Task: estimate the DFT (r2SCAN) result for LaMgAuP2 [P3m1].
Answer: volume 21.8 A^3/atom

Q: What does r2SCAN+rVV10 give for monoclinic Sr6Ge2O [No. 14]?
A: The volume is 31.1 A^3/atom.

Q: What does r2SCAN+rVV10 give for monoclinic Hg5Br2 [No. 12]?
A: The volume is 28.0 A^3/atom.

Q: What does r2SCAN+rVV10 give for monoclinic ZnMnIn4S8 [No. 8]?
A: The volume is 23.1 A^3/atom.

Q: What does DFT (r2SCAN) give for trigonal AlSiTe3 [No. 162]?
A: The volume is 30.6 A^3/atom.

Task: estimate the DFT (r2SCAN) result for Co3Ru4 [R-3m].
Answer: volume 12.5 A^3/atom

Task: estimate the DFT (r2SCAN) result for monoclinic Na2ZnGeO4 [No. 7].
Answer: volume 13.2 A^3/atom
Experimentally, Na2ZnGeO4 (Pc) has a volume of 13.26 Å³/atom (diffraction).

Task: estimate the DFT (r2SCAN) result for LiNi2Sn [Fm-3m].
Answer: volume 13.1 A^3/atom
Measurements on it find a volume of 13.25 Å³/atom (diffraction).

Task: estimate the DFT (r2SCAN) result for hexagonal GdRhTe [No. 186].
Answer: volume 22.4 A^3/atom

Task: estimate the r2SCAN0 result for Y8InAl7O24 [P-1].
Answer: volume 10.4 A^3/atom

Task: estimate the DFT (PBEsol) result for MoB [I41/amd].
Answer: volume 10.2 A^3/atom
Experiment gives MoB (I41/amd) a volume of 10.23 Å³/atom (diffraction).

Task: estimate the DFT (r2SCAN) result for Ag2HgSiSe4 [I-42m].
Answer: volume 25.9 A^3/atom